Mg-Li compound MgLi2 (Fd-3m, cubic); MACE-MPA-0 (machine-learned potential); heat of formation -0.01 eV per atom
Ti-Ta-Cu compound TiTaCu2 (P-6m2, hexagonal); DFT (PBE) (remark: doubtful: it includes the strain energy of another functional's geometry); heat of formation 0.19 eV per atom
ordered Hf0.5Zr0.25Ti0.25N (P4mm, tetragonal); WC (remark: doubtful: it includes the strain energy of another functional's geometry); heat of formation -2.15 eV per atom
Zr3CN (R3m); PET-OMat-S (machine-learned potential); heat of formation -1.15 eV per atom
Al2InNP2 (P3m1, trigonal); DFT (PBEsol); heat of formation -0.43 eV per atom
AlGeHPb (P3m1, trigonal); DFT (PBEsol); heat of formation 0.14 eV per atom
MgPb3S4 (Pm-3m); DFT (PBEsol); heat of formation -0.68 eV per atom
Be-Pd compound Be5Pd (F-43m, cubic); r2SCAN meta-GGA (remark: doubtful: it includes the strain energy of another functional's geometry); heat of formation -0.32 eV per atom
sodium tin phosphide (NaSnP) (P6_3mc, hexagonal); DFT-LDA; heat of formation -0.32 eV per atom
ordered WGe0.5Si0.5 (P-6m2, hexagonal); DFT (PBEsol); heat of formation 0.00 eV per atom
Au-Bi-Sn compound Au2BiSn (P-6m2, hexagonal); DFT (PBEsol); heat of formation -0.12 eV per atom
zirconium niobium carbide (ZrNb2C3) (P-3m1, trigonal); r2SCAN meta-GGA; heat of formation -0.84 eV per atom
cubic perovskite BRh3Y; MS2; heat of formation -0.73 eV per atom
rubidium niobium oxide (Rb3NbO8) (I-42m, tetragonal); DFT-LDA; heat of formation -1.69 eV per atom
Cu-Ir compound CuIr (P4/mmm, tetragonal); r2SCAN meta-GGA; heat of formation 0.27 eV per atom
CaZn5 (P6/mmm); PET-OMat-S (machine-learned potential); heat of formation -0.22 eV per atom; vs observed: formation enthalpy -0.2386 eV/atom (ξ)
Sc-Au-Mg compound ScAu2Mg (Fm-3m, cubic); DFT-LDA; heat of formation -0.80 eV per atom
Ru-Mg compound RuMg (P-6m2, hexagonal); PET-MAD-S 1.6 (machine-learned potential); heat of formation 0.19 eV per atom
L12 Pt3Sn; DFT (PBEsol); heat of formation -0.40 eV per atom; vs observed: formation enthalpy -200.8 kJ/mol (298 K, direct calorimetry)
Pt-Mg compound PtMg (P2_13, cubic); PET-OMAD-S (machine-learned potential); heat of formation -0.65 eV per atom; vs observed: formation enthalpy -157 kJ/mol (give or take 0.022, at 298 K, by solution calorimetry)
Li2CaGeO4 (I-42m); DFT-LDA (remark: doubtful: it includes the strain energy of another functional's geometry); heat of formation -2.67 eV per atom
fluorite titanium dioxide (Fm-3m, cubic); DFT-LDA (remark: doubtful: it includes the strain energy of another functional's geometry); heat of formation -3.18 eV per atom; vs observed: TiO2 (P42/mnm): formation enthalpy -943.9 kJ/mol (298 K, CODATA review of thermochemical data)
vanadium molybdenum aluminum nitride (V3MoAl2N2) (P3m1, trigonal); DFT (PBEsol); heat of formation -0.75 eV per atom
Pd2AuInSn (P3m1); r2SCAN meta-GGA; heat of formation -0.41 eV per atom